Calculated properties

When Pt2PdCo (P4/mmm, no. 123) is calculated with r2SCAN, the mass density is 16.23 g cm⁻³, the energy above the lowest-energy combination of other phases is -7 meV atom⁻¹, the cohesive energy E_c is 5.18 eV atom⁻¹ and the DOS at E_F is 0.81 per eV per atom.
When the (102) surface plane of RuAsP (P2_12_12_1, no. 19) is calculated with RPBE, the ΔE_H (RPBE) is -0.36 eV.
We ran r2SCAN on YNa2F5 (Cmcm, no. 63) and found that its shear elastic modulus is 26 GPa and its Young's modulus is 67 GPa.
We ran HSE06 on MoBiCaNaO6 (Pna2_1, no. 33) and found that its theoretical band-gap energy is 3.9 eV.
We ran HSE06+D3 on BaCu2Te2 (Pnma) and found that its theoretical smallest direct gap is 1.15 eV, its theoretical energy gap including spin-orbit interaction is 0.99 eV, its mass density is 7.08 g cm⁻³ and its energy above the lowest-energy combination of other phases is -29 meV atom⁻¹.
When AgRb2SbTe4 (Fddd, no. 70) is calculated with r2SCAN+rVV10, the K_0 is 19 GPa.
We ran r2SCAN on Zr3MgC2N2 (P-4m2, no. 115) and found that its volume is 12 A^3/atom.
We ran G0W0@r2SCAN on lithamide (LiNH2) (P-42_1m, no. 113) and found that its one-shot GW band gap is 6.57 eV.
We ran r2SCAN on silver tantalate (AgTaO3) (R-3, no. 148) and found that its shear elastic modulus is 16 GPa and its Young's modulus is 45 GPa.
We ran HSE06 on RuSbS (P2_1/c, no. 14) and found that its theoretical band-gap energy is 1.5 eV.
When MnBiSbS4 (Cmc2_1, no. 36) is calculated with HSE06, the theoretical band-gap energy is 1.8 eV.
We ran r2SCAN on Ti2TaGa2C2 (P-3m1) and found that its mass density is 7.55 g cm⁻³, its cohesive energy E_c is 6.19 eV atom⁻¹ and its DOS at E_F is 0.43 per eV per atom.
When V14SiCH3Se28 (P3, no. 143) is calculated with r2SCAN+rVV10, the mass density is 4.67 g cm⁻³, the energy above the lowest-energy combination of other phases is 55 meV atom⁻¹, the cohesive energy E_c is 4.26 eV atom⁻¹ and the DOS at E_F is 0.22 per eV per atom.
When Hf7Eu2N11 (C2/m, no. 12) is calculated with r2SCAN (remark: the magnetic order is undecided), the net magnetization is 0.6 μB per atom.
We ran r2SCAN on FeRh (P4/nmm) and found that its shear elastic modulus is 89 GPa and its Young's modulus is 233 GPa. Measurements on FeRh (Pm-3m) find a Young's modulus of 170 GPa (measured Young's modulus).
We ran r2SCAN+rVV10 on CuAcTe2 (R-3m, no. 166) and found that its formation enthalpy is -0.9 eV atom⁻¹.